Calculated properties

Task: estimate the HSEsol result for AlCr₂C MAX phase.
Answer: polycrystalline shear modulus G 125 GPa, isotropic Young's modulus 279 GPa, ν_iso 0.114, elastic constant C11 293 GPa, elastic constant C12 40.6 GPa and elastic constant C13 39.3 GPa
As measured, AlCr2C (P63/mmc) has a shear modulus of 121 GPa (ceramic), a Young's modulus of 299 GPa (polycrystal, sintered, density 4.95 g/cm3, parallel to compaction direction) and a Poisson's ratio of 0.2.

Q: What does PBE+U give for 2H-MoSe₂?
A: The polycrystalline shear modulus G is 14.1 GPa, the isotropic Young's modulus is 34.4 GPa, the ν_iso is 0.224, the elastic constant C11 is 139 GPa, the elastic constant C12 is 37.3 GPa and the elastic constant C13 is 0.9 GPa.
In experiments on MoSe2 (P63/mmc), the C11 is 191 GPa (single crystal, micro-Brillouin light scattering) and the C12 is 49 GPa (single crystal, micro-Brillouin light scattering).

Task: estimate the r²SCAN+rVV10 result for rutile GeO₂.
Answer: polycrystalline shear modulus G 150 GPa, isotropic Young's modulus 376 GPa, ν_iso 0.258, elastic constant C11 336 GPa, elastic constant C12 199 GPa and elastic constant C13 183 GPa
Experimentally, GeO2 (P42/mnm) has a shear modulus of 150.8 GPa (rutile structure, 298 K, isotropic average), a Young's modulus of 378 GPa (tetragonal, isotropic average), a Poisson's ratio of 0.256 (rutile, 293 K, Hill average of single-crystal elastic constants, ultrasonic pulse), a C11 of 337.2 GPa (single crystal, ultrasonics), a C12 of 188.2 GPa (rutile structure, 298 K) and a C13 of 187.4 GPa (rutile structure, 298 K).

Q: What does r²SCANh give for rocksalt EuTe?
A: The polycrystalline shear modulus G is 24.6 GPa, the isotropic Young's modulus is 60.0 GPa, the ν_iso is 0.222, the elastic constant C11 is 90.9 GPa, the elastic constant C12 is 8.6 GPa and the elastic constant C13 is 8.6 GPa.
Experimentally, it has a C11 of 93.6 GPa (77.6 K) and a C12 of 6.7 GPa (single crystal, 77.6 K, ultrasonic velocities).